Computed values

Crystal  Symmetry  Case  Method  Atomic volume [Å³ per atom]  lab value
AlB$_{2}$N$_{3}$  #119  -  r²SCAN  7  -
CuAu-ordered GaInP$_{2}$  -  -  LDA  22  -
strontium nitride chloride (Sr$_{2}$NCl)  #166  -  GGA-PBEsol  22  volume = 22.81 Å³/atom (diffraction)
Al$_{2}$CuAu  #10  -  PET-OMAD-S (machine-learned potential)  15  -
CoRh2Al3  P-3m1  -  GGA-PBEsol  13  -
PbAg$_{3}$  #221  -  GGA-PBEsol  19  -
CaBa$_{3}$S$_{4}$  #221  -  GGA-PBEsol  30  -
marcasite-type osmium diphosphide  -  -  LDA  14  volume = 14.45 Å³/atom (120 K, diffraction)
GaNi$_{2}$Sc  #225  -  GGA-PBEsol  13  volume = 13.67 Å³/atom (diffraction)
Ni$_{2}$Ta  #139  -  PET-MAD-S 1.6 (machine-learned potential)  13  volume = 13.11 Å³/atom (diffraction)
AlB2-type VB2  P6/mmm  -  GGA-PBE  8  volume = 7.82 Å³/atom (diffraction)
rock-salt calcium selenide  #225  -  LDA  24  -
rock-salt barium telluride  #225  2 GPa  PET-OMAD-S (machine-learned potential)  40  BaTe (Fm-3m) at ambient pressure: volume = 42.62 Å³/atom (diffraction)
TiNaSe$_{2}$  #166  -  SevenNet-l3i5 (machine-learned potential)  22  -
half-Heusler AlLiSi  -  -  PBEsol+D3(BJ)  17  volume = 17.38 Å³/atom (diffraction)
cubic BAs  F-43m  -  r²SCAN  14  volume = 13.63 Å³/atom (diffraction)